* tetragonal Bi3In5 in I4/mcm: r²SCAN+rVV10, with independent particles film k at 193 nm 1.90, index of refraction of the film at 193 nm 0.39
* monoclinic Ti2LiS4 in C2/m: r²SCAN+rVV10 formation energy from the elements -1.62 eV per atom
* tetragonal Ag2KSbS4 in I-42m: r²SCAN theoretical VBM–CBM gap 0.75 eV
* tetragonal ZnAg2GeTe4 in I-4: HSE06 theoretical VBM–CBM gap 0.88 eV
* monoclinic SnSi2S6 in C2/c: r²SCAN+rVV10 G-modulus 19 GPa, E 47 GPa
* tetragonal Ga6PdLa in P4/mmm: r²SCAN minimum over directions of the r2SCAN phonon-limited resistivity ρ at 300 K 19.51 μΩ-cm, resistivity anisotropy ρ_max/ρ_min (r2SCAN) 2.29, Ziman resistivity ρe-ph at T = 77 K (r²SCAN) 4.56 μΩ-cm, phonon-limited temperature coefficient of resistivity α (r2SCAN, 300 K) 0.351 % per K, τ_Drude (300 K, r2SCAN) 9.1 fs, intraband plasma energy at the r2SCAN level 4.72 eV
* tetragonal Ni4ErP2 in P4_2/mnm: r²SCAN line resistivity at 8 nm linewidth and 300 K (square cross-section, r2SCAN with any spin-orbit coupling correction) 49.0 μΩ-cm, electron Drude lifetime τD at T = 300 K from r2SCAN, with spin–orbit correction if any 14.5 fs, electrical resistivity due to phonon scattering at 77 K in the Ziman approximation, using r2SCAN with any correction for spin-orbit interaction 5.81 μΩ-cm, unscreened plasma frequency (r2SCAN, spin-orbit corrected where applicable) 2.66 eV, d ln ρe-ph/dT at T = 300 K (r2SCAN, SOC-corrected where applicable) 0.383 % per K, electrical resistivity anisotropy ratio (max/min) 1.56
* TlCuF6 in R-3, temperature: 300: HSE06 (remark: without scattering by spins) highest principal lattice thermal conductivity at 300 K from the Peierls–Boltzmann equation with the HSE06 hybrid functional 5.38 W m⁻¹ K⁻¹, Tr(κL)/3 of the isotope-pure crystal at 300 K from the phonon Boltzmann equation with HSE06 4.25 W m⁻¹ K⁻¹, κ_lat (a axis, 300 K, HSE06 BTE) 3.69 W m⁻¹ K⁻¹, HSE06 phonon thermal conductivity in the b direction at 300 K from Boltzmann transport theory 3.69 W m⁻¹ K⁻¹, BTE-predicted c-direction phonon thermal conductivity κph at 300 K in HSE06 5.38 W m⁻¹ K⁻¹
* tetragonal GdBa2O4 in I4/mmm: Meep, on r²SCAN dense-line contrast of the mask 100 %, mask-induced best-focus difference between two pitches 15.2 nm
* MgCoSiO4 in Pnma, temperature: 300: Boltzmann equation in PET-OMat, on a structure that the potential relaxed and DFT didn't average κL at 300 K (MLIP, BTE) 5.45 W m⁻¹ K⁻¹, κL along the highest-κL direction (BTE, MLIP, 300 K) 6.65 W m⁻¹ K⁻¹, min. principal κL (300 K, BTE, MLIP) 3.47 W m⁻¹ K⁻¹, ratio of maximum to minimum directional lattice thermal conductivity at 300 K from the Boltzmann transport equation with a machine learning interatomic potential 1.91, average lattice thermal conductivity without isotope scattering at 300 K from the Boltzmann transport equation with a machine-learned interatomic potential 5.48 W m⁻¹ K⁻¹, average phonon linewidth as a percentage of frequency at 300 K from a BTE calculation with a machine learning potential (MLP) 1.97 %
* monoclinic MnCa3O4 in C2/m: r²SCAN crystallographic density Dx 3.83 g/cm3, decomposition energy ΔEd (compound minus competing phases) 35 meV/atom, atomization energy per atom 5.46 eV per atom
* orthorhombic NiNbAs2 in Pnma: r²SCAN, with independent particles film k at 193 nm 2.58, index of refraction of the film at 193 nm 1.66, layer thickness d (OD = 3, λ = 193 nm) 41 nm
* m-zirconium oxide: r²SCAN dn_avg/dP 1.52 10⁻³ per GPa, max. stress optical coefficient (SOC) 12.01 per TPa, maximum acousto-optic figure of merit M2 for longitudinal waves 2.60 10⁻¹⁵ s³/kg, Brillouin figure (n⁷p²/ρv)_max 220.2 10⁻⁹ m² s/kg
* tetragonal HgAg2O2 in P4_32_12, gap: HSE06, wavelength: 1550, thickness: 500: r²SCAN theoretical Kane energy parameter of the lowest vertical band-to-band transition 0.00 eV
* rhombohedral ordered Hg0.5Zn0.5Se in R3m: r²SCAN+rVV10 atomic volume 25.5 Å3/atom
* tetragonal MgIn2Te4 (magnesium indium telluride) in I-4: HSE06 theoretical lowest direct bandgap 2.05 eV, theoretical SOC-corrected band gap 1.74 eV, crystallographic density Dx 5.02 g/cm3, decomposition energy ΔEd (compound minus competing phases) -13 meV/atom [expt.: MgIn2Te4 (β-Cu2HgI4 type, I-42m): density 5.39 g/cm³]
* CdIn5O8 in F-43m: r²SCAN crystallographic density Dx 6.88 g/cm3, decomposition energy ΔEd (compound minus competing phases) 54 meV/atom, atomization energy per atom 4.25 eV per atom, DOS(EF) 0.08 per eV per atom
* tetragonal Al4In4Mn4Y(101) surface in I4/mmm: r²SCAN γ_surf 1.12 J/m^2
* CuAu-ordered CuInS2 in P-4m2: r²SCAN, at 300 K with vibrations vibrationally corrected r²SCAN volume at 300 K 21.43 Å3/atom [expt.: CuInS2 (I-42d): volume 21.22 Å³/atom (diffraction)]
* trigonal Bi2Mg2Ca in P-3m1: Boltzmann equation in r²SCAN off-diagonal fraction κOD/κL at 300 K (BTE, r2SCAN) 1.10 %, lattice thermal conductivity anisotropy ratio κ_max/κ_min at 300 K (BTE, r2SCAN) 1.05, κ_lat along the lowest-conductivity axis (T = 300 K, BTE, r²SCAN) 4.67 W m⁻¹ K⁻¹, mean relative phonon linewidth at 300 K (BTE, r2SCAN) 1.49 %, average lattice thermal conductivity at 300 K from the Boltzmann transport equation with r2SCAN 4.75 W m⁻¹ K⁻¹ [expt.: thermal conductivity 2.91 W/(m K) (polycrystal, 295 K, less the electrons' part, measured total less Wiedemann-Franz electronic part)]
* ScPtAl in Pnma: r²SCAN G-modulus 36 GPa, E 100 GPa
* rhombohedral Ni3Si4 in R-3m: r²SCAN magnetic moment 0.00 Bohr magnetons per atom
* orthorhombic InSmBa2Se5 in Cmc2_1: r²SCAN+rVV10 (remark: without LO-TO splitting) highest phonon wavenumber at q = 0 (without LO–TO splitting) 247 1/cm
* tetragonal Ta4GeB in P4/mcc: r²SCAN bulk modulus B 232 GPa